First-principles data

Formula, Symmetry, Case, lab value, Theory, Remark, Highest optical phonon frequency at Γ [cm-1]
SrCuSi, "I41md, tetragonal", -, -, hybrid DFT (HSE06), without LO-TO splitting, 262
Hf2VMo2, "R-3m, rhombohedral", uniaxially strained by +2.4% along [11-20], -, DFT (r2SCAN), without LO-TO splitting, 219
ZnLi2SiS4, "Pmn21, orthorhombic", -, -, DFT (r2SCAN), without LO-TO splitting, 541
PdO2F2, "P-1, triclinic", -, -, rVV10, without LO-TO splitting, 1133
orthorhombic perovskite MgTiO3, "Pnma, orthorhombic", -, "MgTiO3 (R-3): highest zone-centre phonon = 714 cm⁻¹ (powder, 293 K, Raman spectroscopy)", rigid-ion Morse (force field), without LO-TO splitting, 830
ScRuNiAl, "F-43m, cubic", -, -, GAM, without LO-TO splitting, 314
Ba2CuO3, Immm, -, -, DFT (r2SCAN), without LO-TO splitting, 465
BaNi3Li2, P6/mmm, -, -, HSE12s, without LO-TO splitting, 415
TaTe4, "P4/mcc, tetragonal", -, -, DFT (PBEsol), without LO-TO splitting, 182
CsRbOsO2F4, "Cm, monoclinic", +3% (001) biaxial strain, -, DFT (r2SCAN), without LO-TO splitting, 949
Nb2Pt, I4/mcm, at 12 GPa, -, hybrid DFT (HSE06), without LO-TO splitting, 299
BeZn2CdS4, "P-42m, tetragonal", -, -, PET-OMAD-S+D3(BJ) (machine-learned potential), without LO-TO splitting, 523
Sn3C2Ge, "Imm2, orthorhombic", -, -, DFT (PBEsol), without LO-TO splitting, 562
W3Ni2, "C2/m, monoclinic", -, -, HISS, without LO-TO splitting, 273
Ta3NbNi2, "Fmm2, orthorhombic", -, -, DFT (r2SCAN), without LO-TO splitting, 340
pyrophyllite dehydroxylate (Al2Si4O11), -, -, -, SevenNet-0+D3(BJ) (machine-learned potential), without LO-TO splitting, 1095
SrSO4, I41/amd, -, "SrSO4 (Pnma): highest zone-centre phonon = 1190 cm⁻¹ (295 K, Raman spectroscopy)", DFT (r2SCAN), without LO-TO splitting, 1106
LiTlHfF6, P312, -, -, DFT (PBEsol), without LO-TO splitting, 576
Mg2Hg3SeTe4, "R3m, rhombohedral", at the lattice parameters of Mg2Hg3STe4, -, MACE-MPA-0 (machine-learned potential), without LO-TO splitting, 250
CsCl-type PdCu, -, -, -, DFT (PBEsol), without LO-TO splitting, 223
Cd2Pb3S3Se2, Imm2, on the lattice of Cd2Hg3S3Se2, -, DFT (r2SCAN), without LO-TO splitting, 338
VRu2, Immm, -0.8% biaxial strain in the (100) plane, -, DFT (PBEsol), without LO-TO splitting, 242
PbSnS2, "P4/mmm, tetragonal", -, -, DFT (r2SCAN), without LO-TO splitting, 121
B2Al3P3Sb2, "R3m, rhombohedral", -, -, PET-OMAD-S (machine-learned potential), without LO-TO splitting, 675